Simulation summary

PBE predicts that Ge2SiN4 (space group R3m) has a cell volume per atom of 9.6 Å3/atom.
MS2 gives GaBC (space group P-6m2) (at the lattice parameters of AlBC) a density of states N(E) averaged over approximately EF ± 0.2 eV of 0.180 states/eV per atom and an average Fermi velocity of 11.19 10⁵ m/s.
PET-OMat-S (machine-learned potential) gives the Zr-Nb compound ZrNb3 (space group Cmmm) (+2.4% (001) biaxial strain) a cell volume per atom of 19.7 Å3/atom.
PBE gives the barium palladium phosphide BaPd2P2 (space group P4/mmm) (remark: doubtful) a density of states N(E) averaged over approximately EF ± 0.2 eV of 0.366 states/eV per atom.
PBE predicts that the lead germanide PbGe3 (space group R3m) has a cell volume per atom of 28.5 Å3/atom.
PBE+D3(BJ) gives In3GaSe2S2 (space group P3m1) (-1.5% biaxial strain in the (0001) plane) a cell volume per atom of 25.8 Å3/atom.
PBE predicts that the lithium iron boride Li2Fe3B2 (space group Pbam) has a cell volume per atom of 9.4 Å3/atom.
PBE gives CdMg2PI2Cl (space group P4/mmm) ([001] axis strained uniaxially by +1%) a density of states N(E) averaged over approximately EF ± 0.2 eV of 0.100 states/eV per atom, a strain-induced change in total energy of 0.456 meV per atom and a uniaxial stress σ (positive in tension) of 0.629 GPa.
r²SCAN predicts that HgAgAsS3 (space group Cc) (-0.8% (010) biaxial strain) has a strain-induced change in total energy of 0.622 meV per atom and a mean biaxial stress (tension positive) of -0.498 GPa.
LAK predicts that ordered In0.5Sc0.5N (space group P3m1) (at the lattice parameters of InAlN2) (remark: doubtful) has a direction-averaged hole mass mh (harmonic mean) of 0.921 m0.
HSE06@PBE predicts that ordered Al0.75Ga0.25N (space group Pm-3m) (pressure: 6 GPa) has a calculated lowest direct band-gap energy E_dir of 3.458 eV. Experiment gives Al0.75Ga0.25N (alloy, P63mc) a band gap of 5.2 eV (film, doped, 295 K, photoluminescence).
PBE+U predicts that GdCrGe3 (space group P63/mmc) has a calculated Eg sampled on the k-grid (possibly larger than the full-zone gap, set to 0 when less than 0.1 eV) of 0.00 eV.
PBE gives the Co-Cu-Sn compound Co3Cu3Sn2 (space group R3m) an enthalpy of formation of 0.13 eV/atom.
PBE gives ScAlN2 (space group P3m1) (at 12 GPa) a calculated lowest direct band-gap energy E_dir of 3.355 eV.
PBEsol gives ordered Mg0.25Hg0.25Zn0.5 (space group Fm-3m) a density of states N(E) averaged over approximately EF ± 0.2 eV of 0.322 states/eV per atom and an average Fermi velocity of 13.30 10⁵ m/s.
WC predicts that the Co-Pt-Cu compound CoPtCu4 (space group R-3m) has a density of states N(E) averaged over approximately EF ± 0.2 eV of 1.152 states/eV per atom, an electron spin polarization in an energy window around EF of -61.02 % and a largest local magnetic moment (spin contribution) of 1.587 μ_B.